Calculations on intermetallic MgSc2Pd3 in P4/mmm, no. 123 with PBEsol yield a bulk modulus of 115 GPa. Calculations on niobium tungsten aluminum nitride (NbW2AlN4) in P3m1, no. 156 with PET-OMat-S (machine-learned potential) (remark: doubtful: the cell is unstable against strain in DFT) yield a bulk modulus of 237 GPa. With PBEsol, we obtain for intermetallic AgAu5Cu in Imm2, no. 44 a bulk modulus of 164 GPa. With PBEsol, we obtain for lanthanum zinc platinum oxide (La2ZnPtO6) in R-3, no. 148 a bulk modulus of 169 GPa. With PBEsol, we obtain for intermetallic TaCo5Al4 in P4/mmm, no. 123 a bulk modulus of 199 GPa. With PBEsol, we obtain for palladium platinum germanide (PdPt5Ge3) in Amm2, no. 38 a bulk modulus of 207 GPa. With PBEsol, we obtain for Au4Pd3 in Immm a bulk modulus of 189 GPa. With MACE-MPA-0 (machine-learned potential), we obtain for potassium strontium bismuth oxide (KSr2BiO5) in Immm, no. 71 a bulk modulus of 76 GPa. With HSE06, we obtain for intermetallic LaAu4Ag2 in I4/mmm, no. 139 a bulk modulus of 99 GPa. With PBEsol, we obtain for intermetallic Ta6CrRu in I4/mmm, no. 139 a bulk modulus of 233 GPa. With MACE-MPA-0 (machine-learned potential), we obtain for cesium zinc iodide (CsZnI3) in C2/m, no. 12 a bulk modulus of 5 GPa. With PBEsol, we obtain for manganese zinc fluoride (MnZnF4) in P2_1/c, no. 14 (remark: not the ground state) a bulk modulus of 103 GPa. Calculations on Sc4C3 in I-43d with r²SCAN yield a bulk modulus of 119 GPa. When Sc4C3 (I-43d) is measured, the bulk modulus is 157 GPa. With SevenNet-l3i5 (machine-learned potential), we obtain for intermetallic Ta3AgAu in I4mm, no. 107 a bulk modulus of 159 GPa. With MACE-MPA-0 (machine-learned potential), we obtain for Pt2Fe2Zr4SbAs3 in C2, no. 5 a bulk modulus of 151 GPa. With SevenNet-l3i5 (machine-learned potential), we obtain for palladium platinum germanide (PdPtGe) in P3m1, no. 156 (remark: doubtful: it relaxed to a cell whose proportions differ from the given one's by over 8%) a bulk modulus of 110 GPa. Calculations on intermetallic Mg4Sc4CoNi in Cmmm, no. 65 with SevenNet-l3i5 (machine-learned potential) yield a bulk modulus of 56 GPa. With vdW-DF-cx, we obtain for stannite-type CZTS a bulk modulus of 76 GPa. As measured, Cu2ZnSnS4 (ordered kesterite, I-4) has a bulk modulus of 74 GPa (300 K, high-pressure powder XRD). Calculations on Pt4HfS4Se6 in Cm, no. 8 with rVV10 yield a bulk modulus of 43 GPa. Calculations on intermetallic SrPt2In2 in P2_1/m, no. 11 with PBEsol yield a bulk modulus of 91 GPa. With r²SCAN, we obtain for intermetallic Ba6CaMg in I4/mmm, no. 139 (remark: doubtful: it relaxed to a cell whose proportions differ from the given one's by over 8%) a bulk modulus of 9 GPa. Calculations on Y6Rh5Pd in Cmmm with PBEsol yield a bulk modulus of 118 GPa. With PBEsol, we obtain for intermetallic Ti5ZnGa2 in I4/mmm, no. 139 a bulk modulus of 124 GPa. With EAM (force field), we obtain for intermetallic FePt6 in Immm, no. 71 a bulk modulus of 275 GPa.